Formula & Space group & Case & Method & Remark & Highest phonon wavenumber at q = 0 (without LO–TO splitting) [1/cm] & measured \\
\hline
zinc blende ZnS & #216 & +2.4% equibiaxial strain in (001), other strain components zero & GGA-PBEsol & without LO-TO splitting & 257 & unstrained ZnS (F-43m): highest zone-centre phonon = 277.5 cm⁻¹ (16 K, Raman scattering) \\
ordered Rb₀.₅Li₀.₅TaO₃ & #160 & - & MACE-MPA-0 (machine-learned potential) & without LO-TO splitting & 891 & - \\
HgZn₂S₂Se & #44 & - & PET-MAD-S 1.6 (machine-learned potential) & without LO-TO splitting & 297 & - \\
zinc blende Si₀.₅Ge₀.₅ & - & -0.75% (001) biaxial strain & GFN1-xTB (tight binding) & without LO-TO splitting & 338 & Si0.5Ge0.5 (diamond-type random alloy, Fd-3m): highest zone-centre phonon = 490 cm⁻¹ (film, 300 K, Raman scattering) \\
ordered ZnS₀.₅Se₀.₅ & #115 & +0.8% (110) biaxial strain & PET-OMat-S+D3(BJ) (machine-learned potential) & without LO-TO splitting & 286 & - \\
GaN (gallium nitride) & #194 & optimized from the NiAs prototype & GGA-PBE & without LO-TO splitting & 571 & GaN (F-43m): highest zone-centre phonon = 552 cm⁻¹ \\
Mg₂AsI & #160 & +3% [112̄0] uniaxial strain, lateral dimensions fixed & GGA-PBEsol & without LO-TO splitting & 339 & - \\
InGaAlSb₃ (indium gallium aluminum antimonide) & #156 & +0.5% (0001) biaxial strain & PET-OMat-S (machine-learned potential) & without LO-TO splitting & 301 & - \\
LaB₂ (lanthanum boride) & #139 & - & r²SCAN & without LO-TO splitting & 1120 & - \\
Mg2SnSiP4 & C2 & - & MACE-MPA-0 (machine-learned potential) & without LO-TO splitting & 419 & - \\
ordered In₀.₅Ga₀.₅Te & - & nanosheet & GGA-PBEsol & without LO-TO splitting & 246 & - \\
ordered Hf₀.₅Zr₀.₅N & #59 & - & PET-OMat-S (machine-learned potential) & without LO-TO splitting & 627 & - \\